Calculated properties

Hf3Ti2S4Se6 (Cm), 2D slab, 1-layer; r²SCAN+D3(BJ); formation energy per atom: -1.48 eV per atom
SiC2N4 (Pn-3m); TPSS; formation energy per atom: -0.26 eV per atom
(010)-oriented SrTlO2Br surface (P21/m), 4.4 Å slab; r²SCAN; electron affinity: 3.11 eV
MgAu5Ag2 (C2/m), neutral vacancy on the Mg sublattice (V_Mg), supercell size: 32 atoms; SOGGA11; near-Fermi-level density of states (DOS, window half-width ≈ 0.4 eV): 0.296 states/eV per atom
NbFeCo4 (F-43m), neutral Co-on-Fe antisite, 24-atom cell; r²SCAN; near-Fermi-level density of states (DOS, window half-width ≈ 0.4 eV): 1.030 states/eV per atom; spin polarization near the Fermi level: -57.62 %; net spin magnetic moment per cell: 31.38 μ_B; largest on-site spin moment: 2.918 μ_B
(100)-oriented Sc2ZrO surface (Cmmm), 4.8 Å slab; r²SCAN+D3(BJ)-ATM; calculated energy gap: 0.00 eV
Ir3PtAl4 (P4/mmm), neutral Pt vacancy, 32-atom cell; TPSS; near-Fermi-level density of states (DOS, window half-width ≈ 0.4 eV): 0.218 states/eV per atom
Tl2Cu2ZrS4 (P-1), Sb substituting for S (3-fold site), 1 in 12; r²SCAN; substitution energy E_sub: 2.69 eV
YTiCu2Pd4 (Pmm2); WC; calculated energy gap: 0.00 eV
(100)-oriented Hf2Ga2Al surface (Fdd2), 9.3 Å slab; HSE06 (remark: doubtful: it includes the strain energy of another functional's geometry); γ_surf: 1.77 J/m2
Ag2CrO2 (P-3m1), (10-10) surface, 5.0 Å film; PBEsol+U; net magnetic moment μ: 0.55 μB/atom
(11-20)-oriented LaYBiTe surface (R3m), 9.0 Å slab; LDA (remark: doubtful: it includes the strain energy of another functional's geometry); γ_surf: 0.98 J/m2
YTi2Ga2 (I4/mmm); r²SCAN; near-Fermi-level density of states (DOS, window half-width ≈ 0.2 eV): 0.685 states/eV per atom; spin polarization near the Fermi level: 13.87 %; largest on-site spin moment: 0.920 μ_B
Ni2AgSn (Ama2); WC; calculated energy gap: 0.00 eV
(110)-oriented Ta4WMo5 surface (P4/mmm), 4.5 Å slab; r²SCAN+SOC (remark: doubtful: it includes the strain energy of another functional's geometry); γ_surf: 3.03 J/m2
(010)-oriented Cs4RhO4 surface (C2/m), 9.9 Å slab; HSE06; net magnetic moment μ: 0.33 μB/atom
(010)-oriented SrInClBr2 surface (P21/m), 7.1 Å slab; HSE06; mean NN distance: 2.948 Å; slab thickness d between the centres of the outermost atoms: 6.223 Å; minimum distance between any two atoms: 2.854 Å
(110)-oriented TiTaMn surface (I4mm), 10.7 Å slab; HSE06; near-Fermi-level density of states (DOS, window half-width ≈ 0.2 eV): 0.527 states/eV per atom
SrPb2Te3 (P-3m1); PBEsol; frequency of the lowest Γ-point optical mode (negative values denote imaginary frequencies): 45.54 cm^-1
In2Al2NP3 (P3m1), (11-20) surface, 9.6 Å film; HSE12s; calculated minimum direct band gap: 1.540 eV
(11-20)-oriented Zr4GaPN2 surface (P-6m2), 8.3 Å slab; HSE06; vacuum work function: 3.03 eV
Ca4Mg3 (R-3); PBEsol (remark: without LO-TO splitting); highest-frequency Γ mode without LO–TO splitting: 206 cm^-1
Ir2InGa (P4/mmm), (110) surface, 8.4 Å film; HSE06 (remark: doubtful: it includes the strain energy of another functional's geometry); γ_surf: 1.80 J/m2
cubic perovskite SrFeO3 (Pm-3m); HSE06; largest on-site spin moment: 3.641 μ_B [experiment: ordered moment 2.96 μB (cubic perovskite, single crystal, for Fe, 2 K, single-crystal neutron diffraction)]